Calculations on TiAl7 (Fm-3m, no. 225) with PET-OMat-S (machine-learned potential) yield a longitudinal speed of sound in a polycrystal of 6.958 km/s, a transverse speed of sound in a polycrystal of 3.674 km/s and an elastic Debye temperature of 482.9 K.
With DFT-PBEsol, we obtain for YO2 (C2/m, no. 12) a volume of 12.6 Å³/atom. Experimentally, YO2 (P21/c) has a volume of 17.16 Å³/atom (diffraction).
With DFT-HSE06, we obtain for D03-ordered Fe3Al (+1.2% biaxial strain in the (111) plane) a calculated band gap of 0.00 eV. As measured, unstrained Fe3Al (Fm-3m) has a band gap of 0 eV (metallic, no gap).
Calculations on CaMg2S3 (P-3m1, no. 164) with DFT-PBEsol yield an elastic constant C13 of 42.12 GPa, an elastic constant C33 of 133.8 GPa, an elastic constant C44 of 50.07 GPa, a Poisson's ratio (Hill average) of 0.231, a longitudinal speed of sound in a polycrystal of 7.072 km/s and a transverse speed of sound in a polycrystal of 4.181 km/s.
Calculations on Ti3MnFe2 (P4/mmm, no. 123) (at 8 GPa) with DFT-r2SCAN yield a density of states within about 0.2 eV of the Fermi level of 0.419 states/eV per atom, a spin polarisation near the Fermi level of -51.76 % and a largest spin moment on one atom of 1.099 μB.
Calculations on GdScO3 (Pnma, no. 62) (+3% uniaxial strain along [100]) with DFT-r2SCAN yield a lowest optical phonon at the zone centre (negative if imaginary) of 81.29 cm⁻¹.
Calculations on Mg3CdS4 (R-3m, no. 166) with PBEsol+D3(BJ) yield a formation energy of -1.50 eV/atom.
With DFT-r2SCAN, we obtain for WSe3 (P21/c) a density of states within about 0.4 eV of the Fermi level of 0.341 states/eV per atom.
Calculations on IrPdO4 (Cmmm) (+2.25% biaxial strain in the (001) plane, other dimensions held) with M06-SX yield a largest spin moment on one atom of 0.763 μB.
Calculations on Hf6ZrTiRh4 (I4mm) with PET-MAD-S 1.6 (machine-learned potential) yield a bulk modulus of 128 GPa.
Calculations on CaPtAgGe2 (I-4m2, no. 119) with DFT-PBEsol yield a volume of 19.2 Å³/atom.
Calculations on Sr2CaB2O6 (C2/m, no. 12) with DFT (LDA) yield a mean electronic relative permittivity of 3.271 and a long-wavelength refractive index (mean over directions) of 1.808.
With DFT-PBEsol, we obtain for CsPbInCl6 (P312, no. 149) (-2.4% uniaxial strain along [11-20], other dimensions held) a calculated band gap of 3.29 eV.
Calculations on La4Fe2Zn2BC (I4/mmm, no. 139) with DFT-r2SCAN (remark: doubtful; without LO-TO splitting) yield a highest zone-center phonon of 649 cm-1.
Calculations on SrAgO2 (P4/mmm, no. 123) with DFT-PBEsol yield a formation energy of -1.55 eV/atom.
With PET-OMAD-S+D3(BJ) (machine-learned potential), we obtain for HgSe (Pnma, no. 62) (-2.25% biaxial strain in the (100) plane) (remark: doubtful: it relaxed to a cell whose proportions differ from the given one's by over 8%; without LO-TO splitting) a highest zone-center phonon of 200 cm-1. Experimentally, unstrained HgSe (F-43m) has a highest zone-centre phonon of 133 cm⁻¹ (90 K, Raman scattering).
With DFT-PBEsol, we obtain for CoPtW2P4 (P-3m1, no. 164) a lowest optical phonon at the zone centre (negative if imaginary) of 59.90 cm⁻¹, a resistivity from phonons at 300 K (in the basal plane) of 30.76 μΩ cm, a resistivity from phonons at 300 K (along c) of 66.71 μΩ cm, an electron-phonon coupling constant λ of 0.418 and an electrons' mean free path at 300 K of 5.856 nm.
Calculations on La4P3Sb (Cmmm, no. 65) with DFT-r2SCAN yield a bulk modulus of 69 GPa.
With DFT-r2SCAN, we obtain for BaAg2GeSSe3 (P1, no. 1) (+2% uniaxial strain along [100]) (remark: without LO-TO splitting) a highest zone-center phonon of 360 cm-1.
With rev-vdW-DF2, we obtain for O1-NiO2 (P-3m1, no. 164) (+1.5% uniaxial strain along [1-100], other dimensions held) an energy relative to the unstrained cell of 2.065 meV/atom and a uniaxial stress, positive in tension of 4.966 GPa.
Calculations on SrLaO4 (Cm, no. 8) with LDA+U (remark: doubtful: a missing or small moment may come from starting with too little spin, or none) yield a density of states within about 0.2 eV of the Fermi level of 1.111 states/eV per atom.
With DFT-PBEsol, we obtain for Ta2RhRu (P4/mmm, no. 123) (remark: doubtful) a mean Fermi velocity of 3.632 10⁵ m/s.
With optB88-vdW, we obtain for Cs2Au2Se3S (Amm2, no. 38) (remark: doubtful: it includes the strain energy of another functional's geometry) a formation energy of -0.66 eV/atom.
Calculations on MgInAlO4 (R3m, no. 160) with vdW-DF-C09 (remark: doubtful: it includes the strain energy of another functional's geometry) yield a formation energy of -2.71 eV/atom.
With vdW-DF2, we obtain for SiBr4 (I-42m, no. 121) (at 1 GPa) a volume of 32.5 Å³/atom. In the lab, SiBr4 (P21/c) at ambient pressure shows a volume of 33.91 Å³/atom (147 K, diffraction).
With OFR2, we obtain for Sr2PtAuZn2Si4 (C222, no. 21) a density of states within about 0.4 eV of the Fermi level of 0.276 states/eV per atom.
Calculations on BiSAt (P2_1/m, no. 11) with DFT (LDA) yield a formation energy of -0.44 eV/atom.
With TPSS, we obtain for Ti2WAl3 (P-3m1, no. 164) a density of states within about 0.2 eV of the Fermi level of 0.348 states/eV per atom.
With HSE06+D3(BJ), we obtain for Bi2Sb2SeTe5 (C2/m, no. 12) (remark: doubtful: it includes the strain energy of another functional's geometry) an energy of mixing from Sb4SeTe5 and Bi4SeTe5 in the C2/m structure of 7.519 meV/atom.
With DFT-HSE06, we obtain for La3Mg2Ga (P-3m1) (on the lattice of La3In2Ga) a density of states within about 0.2 eV of the Fermi level of 0.824 states/eV per atom.
Calculations on B3 MgTe with MACE-MPA-0+D3(BJ) (machine-learned potential) yield a volume of 32.8 Å³/atom. When MgTe (P63mc) is measured, the volume is 33.00 Å³/atom (diffraction).
Calculations on Cs5F4Cl (C2/m) with r2SCAN+D3(BJ)-ATM yield a static dielectric constant of 9.3.